Crystal & Space group & System & experiment & Method & Calculated bandgap [eV] \\
\hline
C$_3$Ca$_3$Se & P$\bar{6}$m2, #187 & (0001)-plane biaxial strain: +2%, cell clamped out of plane & - & HLE17 & 1.6 \\
Al$_3$Ga$_3$S$_3$Se$_2$Te & P31m, #157 & biaxially strained by +1% in the (0001) plane & - & r2SCAN+D3(BJ) & 1.6 \\
CuAu-ordered InGaP2 & P-4m2 & 1 + 1 superlattice & InGaP2 (alloy, F-43m): band gap 1.9 eV (295 K) & HISS & 2.2 \\
GaPOS3 & P1 & -1.2% uniaxial strain along [001] & - & vdW-DF & 2.6 \\
BiNbTiV & I4/mmm, #139 & - & - & AM05 & 0.0 \\
Ga$_2$Sc & P6/mmm, #191 & - & - & WC+SOC & 0.0 \\
Al$_2$B$_2$GaN$_5$ & Cm, #8 & - & - & DSH & 5.0 \\
Mg$_5$O$_6$Zn & P4/mmm, #123 & - & - & DFT-LDA & 2.8 \\
CGe$_2$Sn$_3$ & I$\bar{4}$m2, #119 & -1% [001] uniaxial strain & - & HSE & 0.0 \\
GeNiPd & P4/nmm, #129 & +0.5% [001] uniaxial strain & - & GGA-PBEsol & 0.0 \\
GeMg$_2$O$_8$Sn$_2$ & C2, #5 & - & - & r²SCAN & 3.3 \\
CHfN$_3$Ta$_3$ & Pm$\bar{3}$m, #221 & using the HfZr$_3$CN$_3$ cell parameters & - & r2SCAN-L & 0.0 \\